First-principles data

Cu2Ir (P-62m, no. 189) by HSE => DOS within ~0.2 eV of E_F 0.287 states/eV per atom
Ga4InAlP4Sb2 (P1, no. 1) by GGA-PBEsol (remark: doubtful: it relaxed to a cell whose proportions differ from the given one's by over 8%) => mean clamped-ion dielectric constant 12.57, polarization-averaged long-wavelength refractive index 3.545
Cu4Cs4Te3Se (Cm, no. 8), -3% uniaxial deformation along [100] by r²SCAN => cell length a 11.29 angstrom, cell length b 10.63 angstrom, c-axis length 8.587 angstrom, density ρ 4.257 g/cm³, mean nearest-neighbour (NN) spacing 2.842 angstrom, shortest bond length from Se to its first coordination sphere 2.270 angstrom
Ga3GdO6 (R3, no. 146), +2.4% uniaxial deformation along [0001] by RS-DDH => magnetic moment per atom 0.7 μ_B/atom
LaCaAsTe (R3m, no. 160) by r2SCAN+D3(BJ) (remark: without LO-TO splitting) => highest-frequency Γ mode without LO–TO splitting 208 1/cm
AlN (F-43m), -1% biaxial strain in the (001) plane by optB88-vdW => V/N 11 Å3/atom [experiment: unstrained AlN (P63mc): volume = 10.43 Å³/atom (diffraction)]
Al2SrTe4 (I422, no. 97) by GW (G₀W₀@HSE06) => theoretical E_g 2.7 eV
RuNb4 (R-3m, no. 166) by r²SCAN => density ρ 9.251 g/cm³, mean nearest-neighbour (NN) spacing 2.760 angstrom, cell length a 4.591 angstrom, c-axis length 13.95 angstrom, average distance from Nb to its 4 nearest neighbors 2.783 angstrom
L10 NiPd (P4/mmm) by EAM (force field) (remark: without LO-TO splitting) => highest-frequency Γ mode without LO–TO splitting 254 1/cm
Cu9Au2Ga (P-3m1, no. 164) by GGA-PBEsol => minimum optical phonon frequency ω_min at the Γ point (imaginary modes negative) 67.33 1/cm
NiPd2 (I4/mmm, no. 139), +3% uniaxial deformation along [001] by SevenNet-l3i5 (machine-learned potential) (remark: doubtful: it relaxed to a cell whose proportions differ from the given one's by over 8%) => minimum optical phonon frequency ω_min at the Γ point (imaginary modes negative) 118.6 1/cm
Al2CaC2 (P-3m1, no. 164) by TASK => hole effective mass (harmonic mean over directions) 0.488 m_0
Ga4BP4Sb (R3m, no. 160), under 6 GPa pressure by r2SCAN+SOC => V/N 19 Å3/atom
TiLaC (Pmmn, no. 59) by GGA-PBEsol => ρ(300 K) 63 micro-ohm cm
Cu2NaPSe4 (I-42m, no. 121) by r²SCAN => hole effective mass (harmonic mean over directions) 0.764 m_0, maximum phonon frequency at Γ (simulation cell) 383.6 1/cm
NbZr2 (I4/mmm, no. 139) by BEEF-vdW => V/N 21 Å3/atom
Ir7Fe (Fm-3m, no. 225) by SevenNet-l3i5 (machine-learned potential) (remark: not the ground state) => V/N 14 Å3/atom
ZnCaRb2F6 (Fm-3m, no. 225) by GGA-PBEsol (remark: doubtful) => hole effective mass (harmonic mean over directions) 1.967 m_0
Mg2VO4 (C2/m) by r2SCAN+D3(BJ) => maximum local spin moment 0.859 μ_B
RuWTi4 (P4/mmm, no. 123) by rev-vdW-DF2 => DOS within ~0.2 eV of E_F 1.485 states/eV per atom
Al2InCNO (R-3m, no. 166) by rSCAN (remark: doubtful: it includes the strain energy of another functional's geometry) => heat of formation -1.1 eV per atom
Rb4SSe (R-3m, no. 166) by DFT-LDA (remark: doubtful) => hole effective mass (harmonic mean over directions) 2.422 m_0
Bi4AgNi (P4/mmm, no. 123) by MACE-MPA-0 (machine-learned potential) => Hill shear modulus 10.44 GPa, Hill Young's modulus E_H 29.47 GPa, C11 69.46 GPa, C12 58.73 GPa, C13 41.75 GPa, C33 76.59 GPa
In4AlAs3Sb2 (R3m), +1.5% biaxial strain in the (0001) plane, other dimensions held by TM => DOS within ~0.2 eV of E_F 0.039 states/eV per atom
PdNiRh4La2B2 (I4/mmm, no. 139) by SevenNet-l3i5 (machine-learned potential) => minimum optical phonon frequency ω_min at the Γ point (imaginary modes negative) -59.26 1/cm
dehydroxylated pyrophyllite (Al2Si4O11) (P-1, no. 2), (001)-plane biaxial strain: +0.75% by r2SCAN+D3(BJ) => maximum distance from O to its first-shell neighbors 1.944 angstrom, strain along the (001) plane normal -0.060 %
Y2BiO2 (I4/mmm), +3% uniaxial strain along [100] by AM05 => DOS within ~0.2 eV of E_F 0.126 states/eV per atom
Cd4PbSe5 (I-4, no. 82) by HSE (remark: without LO-TO splitting) => highest-frequency Γ mode without LO–TO splitting 179 1/cm
TaWNb4 (Cmmm) by HSE => theoretical E_g 0.0 eV
Zn3Cd2O5 (Cm, no. 8), -1.2% uniaxial deformation along [100] by PET-MAD-S 1.6 (machine-learned potential) => E_strain 0.660 meV/atom, uniaxial stress (tension positive) -1.369 GPa
Cs4Mg2Cd2As3P (Fmm2) by r²SCAN => hole effective mass (harmonic mean over directions) 0.581 m_0, mixing energy relative to Cs2MgCdP2 and Cs2MgCdAs2 in the P-4m2 structure 1.491 meV/atom
Al8Y3Ba (P3m1, no. 156) by OFR2 => heat of formation -0.4 eV per atom